DFT results

compound & space group & case & method & remark & result & expt. \\
\hline
BaSrCdPBi & Cmc21 & (110) surface, 13.3 Å film & DFT-HSE06 & - & calculated minimum direct band gap 0.946 eV & - \\
In3GaTeSe3 & Pm & - & HSE06+D3(BJ) & - & calculated minimum direct band gap 1.211 eV; orientationally averaged effective hole mass (harmonic average) 0.257 m₀ & - \\
Mg2SiO4 & Fddd & (001) surface, 10.8 Å film & HISS & - & calculated minimum direct band gap 6.005 eV & bulk Mg2SiO4 (forsterite, Pnma): band gap = 8.7 eV (300 K, normal-incidence specular reflectance) \\
(1 0 0) K2HgSnSe4 surface & I-42m, No. 121 & 12.0-Å-thick slab & HISS & - & calculated minimum direct band gap 2.966 eV & - \\
TaMoReS6 & Cm, No. 8 & ultrathin sheet, 1 monolayer & HSE06+D3 & - & calculated minimum direct band gap 1.821 eV & - \\
FrKCl2 & R-3m, No. 166 & - & r2SCAN+D3(BJ) & - & calculated minimum direct band gap 5.158 eV & - \\
Li2SnF6 & P42/mnm, No. 136 & - & LAK & - & calculated minimum direct band gap 6.247 eV & - \\
(1 0 1) scheelite-type CaMoO4 surface & - & 9.5-Å-thick slab & DFT-HSE06 & - & calculated minimum direct band gap 5.389 eV & bulk CaMoO4 (I41/a): band gap = 4.76 eV (single crystal, optical absorption edge) \\
(11-20) RbLiSnCl6 surface & P312, No. 149 & 6.5-Å-thick slab & PBEsol+D3(BJ) & - & calculated minimum direct band gap 2.844 eV & - \\
(11-20) RbTlS surface & P3m1, No. 156 & 4.3-Å-thick slab & HISS & - & calculated minimum direct band gap 2.718 eV & - \\
(1 0 0) RbKBi2O4 surface & C2, No. 5 & 16.3-Å-thick slab & HISS+SOC & - & calculated minimum direct band gap 3.328 eV & - \\
(1 0 0) InB4Sb5 surface & Imm2, No. 44 & 3.7-Å-thick slab & HSE12 & - & calculated minimum direct band gap 1.832 eV & - \\
(11-20) Li4SrBi2 surface & R-3m, No. 166 & 7.2-Å-thick slab & DFT-HSE06 & - & calculated minimum direct band gap 0.894 eV & - \\
(0 0 1) NaInSi2O6 clinopyroxene surface & - & 5.1-Å-thick slab & DFT-HSE06 & - & calculated minimum direct band gap 2.887 eV & - \\
Al2SiS & I-42d & (110) surface, 15.7 Å film & HISS & - & calculated minimum direct band gap 1.444 eV & - \\
(1 1 0) ordered Mg0.2Cd0.8O surface & I4/mmm, No. 139 & 9.3-Å-thick slab & DFT-HSE06 & - & calculated minimum direct band gap 1.650 eV & - \\
(0 1 0) SrTlO2Br surface & P21/m, No. 11 & 6.5-Å-thick slab & HSE03 & - & calculated minimum direct band gap 3.239 eV & - \\
(11-20) Ca2AsI surface & R-3m, No. 166 & 4.3-Å-thick slab & DFT-r2SCAN & - & calculated minimum direct band gap 1.968 eV & - \\
(1 0 0) ordered In0.5Al0.5S surface & I4/mcm, No. 140 & 7.8-Å-thick slab & r2SCAN+D4 & - & calculated minimum direct band gap 0.369 eV & - \\
Ta2W2MoS10 & Cm, No. 8 & ultrathin sheet, 1 monolayer & HSE06+D3(BJ) & - & calculated minimum direct band gap 0.693 eV & - \\
(0 1 0) Zn3SeTe2 surface & Cc, No. 9 & 6.3-Å-thick slab & DFT-HSE06 & - & calculated minimum direct band gap 2.566 eV & - \\
(1 0 0) Sr2CuGaO3S surface & P4/nmm, No. 129 & 7.7-Å-thick slab & DFT-HSE06 & - & calculated minimum direct band gap 1.228 eV & bulk Sr2CuGaO3S (P4/nmm): band gap = 2.43 eV (powder, diffuse reflectance) \\
TlSbTeO6 & P312, No. 149 & - & HISS & - & calculated minimum direct band gap 3.706 eV; orientationally averaged effective hole mass (harmonic average) 0.782 m₀ & - \\
(1 0 0) Ca2HfO4 surface & Pbam, No. 55 & 8.5-Å-thick slab & DFT-HSE06 & - & calculated minimum direct band gap 3.504 eV & - \\
(0 1 0) ordered Ta0.5Nb0.5P surface & Pc, No. 7 & 14.1-Å-thick slab & DFT-r2SCAN & doubtful: the gap is so narrow that the bands may be crossed or inverted & calculated minimum direct band gap 0.162 eV & - \\
Cd2ZnSe3 & - & (110)-cut slab, t_film ≈ 8 Å, surface ∥ parent {21-30}_hex & DFT-HSE06 & - & calculated minimum direct band gap 2.664 eV & - \\
(0 1 0) Li2PbO3 surface & C2/c, No. 15 & 13.9-Å-thick slab & HSEsol & - & calculated minimum direct band gap 2.598 eV & - \\
(1 0 0) Zn3SSeTe surface & Imm2, No. 44 & 4.0-Å-thick slab & DFT-r2SCAN & - & calculated minimum direct band gap 2.363 eV & - \\
(0 1 0) Ag2GeSiS4 surface & Pmn21, No. 31 & 12.8-Å-thick slab & DFT-HSE06 & - & calculated minimum direct band gap 3.034 eV & - \\
(10-10) Rb2NaIrBr6 surface & P-3m1, No. 164 & 6.4-Å-thick slab & DFT-HSE06 & - & calculated minimum direct band gap 3.337 eV & - \\
(1 0 0) AgCl surface & P42/mnm, No. 136 & 3.5-Å-thick slab & DFT-HSE06 & - & calculated minimum direct band gap 3.262 eV & bulk AgCl (phase not stated): smallest direct gap = 5.46 eV (4.2 K, exciton peak plus binding energy, optical absorption) \\
Hf2S3Se & P21/m & sheet, 2 layers & DFT (LDA) & - & calculated minimum direct band gap 0.798 eV & - \\